Calculations on orthorhombic Cu6InGe (Pmm2, no. 25) with r²SCAN+rVV10 yield a magnetization M of 0.0 Bohr magnetons per atom.
With DFT-r2SCAN, we obtain for Na2AgF4 (P21/c) a volumetric mass density of 4.03 g cm⁻³, an E_hull (compound itself excluded from the hull) of -12 meV per atom and a cohesive energy (E_coh) of 3.49 eV atom⁻¹.
Calculations on triclinic Pd13B2 (-132) (P-1, no. 2) with DFT-r2SCAN yield a WF of 4.7 eV.
Calculations on rhombohedral AgAsO3 (R-3, no. 148) with DFT-r2SCAN yield a cell volume per atom of 12 Å^3/atom. Measurements on AgAsO3 (Pca21) find a volume of 13.57 Å³/atom (diffraction).
With the study of a defect (r²SCAN+rVV10, along one configuration coordinate), we obtain for the N_O defect in β-lead(II) oxide a full width at half height of the defect luminescence band at 300 K of 0.38 eV and a defect electron-phonon coupling strength (Huang-Rhys S) of 12.3.
With r²SCAN+rVV10, we obtain for orthorhombic Sr3Rh2Sb3 (041) (Cmcm, no. 63) a surface energy per unit area of 0.7 J/m².
Calculations on orthorhombic Hf2TiO6 (Pbcn, no. 60) with r²SCAN+rVV10 yield an incompressibility of 135 GPa.
Calculations on tetragonal strontium diazenide (SrN2) (I4/mmm, no. 139) with r²SCAN+rVV10 yield a maximum atomic magnetic moment μ_max of 0.26 Bohr magnetons, a magnetic polarization J of 0.00 T, a magnitude of the spin polarisation P at the Fermi energy of 0.00 % and an energetic preference for ferromagnetism over the lowest-lying alternative ordering of -60 meV per magnetic atom.
Calculations on orthorhombic Er2HfS5 (Pnma, no. 62) with DFT-HSE06 yield an E_f of -2.1 eV atom⁻¹.
Calculations on pseudowollastonite-type strontium germanate (C2/c, no. 15) with DFT-HSE06 yield a cell volume per atom of 16 Å^3/atom. Experimentally, SrGeO3 (C2/c) has a volume of 15.91 Å³/atom (293 K, diffraction).
With DFT-HSE06, we obtain for monoclinic Li5Fe7O12 (C2, no. 5) an E_f of -1.8 eV atom⁻¹.
Calculations on orthorhombic lead hafnate (PbHfO3) (Amm2, no. 38) with DFT-HSE06 yield a calculated energy band gap of 3.7 eV. Measurements on PbHfO3 (perovskite, Pbam) find a band gap of 3.4 eV (optical measurement).
Calculations on Co3Ni2 (R-3m) with DFT-r2SCAN yield a maximum atomic magnetic moment μ_max of 1.97 Bohr magnetons, a magnetic polarization J of 1.52 T, a magnitude of the spin polarisation P at the Fermi energy of 70 % and an energetic preference for ferromagnetism over the lowest-lying alternative ordering of 18 meV per magnetic atom. Experimentally, Ni0.4Co0.6 (alloy, fcc, Fm-3m) has a saturation magnetisation of 1.4 T.
Calculations on the (101) surface of Y2AgSe (Cmcm) with DFT-r2SCAN yield a surface energy per unit area of 0.8 J/m².
With DFT-r2SCAN, we obtain for cubic AgPd5S8 (100) (F-43m, no. 216) (alternate slab termination) a surface energy per unit area of 0.6 J/m².
With DFT-r2SCAN, we obtain for ε-NiIn (0001) (spin-restricted) a surface energy per unit area of 1.2 J/m².
With DFT-r2SCAN, we obtain for antiperovskite Sc3AlN an elongation ratio of the Wulff shape of 1, a flatness of the equilibrium crystal habit of 1, an area fraction of the dominant facet family in the Wulff shape of 65 %, a ⟨γ⟩_Wulff of 1.666 J/m², an E_form (5 nm NP) of -0.965 eV atom⁻¹ and a Wulff crystal sphericity of 0.92.
With DFT-r2SCAN, we obtain for hexagonal YZnGa (P63/mmc, no. 194) a volumetric mass density of 6.17 g cm⁻³, an E_hull (compound itself excluded from the hull) of 24 meV per atom, a cohesive energy (E_coh) of 3.46 eV atom⁻¹ and an electronic density of states at the Fermi level N(EF) of 0.39 per eV per atom.
Calculations on hexagonal AlHf4N3 (P63/mmc, no. 194) with DFT-r2SCAN yield a shear modulus of 135 GPa and an elastic modulus (E) of 333 GPa.
With DFT-r2SCAN, we obtain for the (113) surface of Hf3CuGa3 (Cmcm) a WF of 4.5 eV.
With DFT-r2SCAN, we obtain for tetragonal Ba2LuCuO4 (100) (P4/mmm, no. 123) a surface energy per unit area of 0.8 J/m².
With r²SCAN+rVV10, we obtain for HfBeBi (P4/nmm) a volumetric mass density of 10.34 g cm⁻³, an E_hull (compound itself excluded from the hull) of 517 meV per atom, a cohesive energy (E_coh) of 4.15 eV atom⁻¹ and an electronic density of states at the Fermi level N(EF) of 0.72 per eV per atom.
With DFT-r2SCAN, we obtain for double perovskite bismuth nickel manganese oxide (P21/c, no. 14) an E_f of -1.5 eV atom⁻¹.
With DFT-r2SCAN, we obtain for half-Heusler ScPdSb a volumetric mass density of 7.11 g cm⁻³, an E_hull (compound itself excluded from the hull) of -202 meV per atom and a cohesive energy (E_coh) of 4.70 eV atom⁻¹.